First-principles data

Q: What does rVV10 give for orthorhombic CTe2 [Pbcn, #60]?
A: The mean atomic volume is 34 A^3/atom.

Task: estimate the DFT-PBEsol result for Ca3CoO [Pm-3m] (spins parallel).
Answer: mean atomic volume 20 A^3/atom

As measured, unstrained C12H8O4S4 (C2221) has a volume of 11.22 Å³/atom (293 K, diffraction).
Task: estimate the r²SCAN+D3(BJ)-ATM result for orthorhombic C12H8O4S4 [C2221, #20] (-1.2% isotropic strain within the (001) plane).
Answer: mean atomic volume 11 A^3/atom

Q: What does DFT-r2SCAN give for tetragonal Sc2Sr2O5 [P4/mmm, #123] (-3% [100] uniaxial strain)?
A: The mean atomic volume is 15 A^3/atom.

Task: estimate the DFT-PBEsol result for rhombohedral KCN [R3m, #160].
Answer: mean atomic volume 19 A^3/atom

Q: What does DFT-r2SCAN give for Ca4N4ClF [C2]?
A: The mean atomic volume is 16 A^3/atom.

Task: estimate the PET-OMat-S (machine-learned potential) result for tetragonal CoPd2Re [I4/mmm, #139].
Answer: mean atomic volume 14 A^3/atom

Task: estimate the PET-OMat-S (machine-learned potential) result for trigonal Hg2MgSSe2 [P3m1, #156].
Answer: mean atomic volume 22 A^3/atom